| crystal | space group | case | method | result | measured |
|---|---|---|---|---|---|
| BiAsO4 | I41/a | (001) surface, 11.6 Å film | DFT-HSE06 | electron affinity 4.3 eV | - |
| Cs$_3$Sn$_2$PbBr$_9$ | P$\bar{3}$m1 | - | vdW-DF-C09 | hole mass (harmonic mean over directions) 0.052 m_e; energy of mixing from CsPbBr3 and CsSnBr3 in the Pm-3m structure 0.713 meV/atom | - |
| SbSI | Pnma | - | DFT (LDA) | calculated widest gap near the Fermi level 1.450 eV; calculated gap between filled and empty levels 1.450 eV | band gap 1.89 eV (paraelectric orthorhombic Pnma, single crystal, 300 K, optical absorption spectroscopy) |
| CoNiGeSi (010) surface | Pmc2$_1$ | film thickness 11.6 Å | DFT-PBEsol | surface energy 2.3 J/m² | - |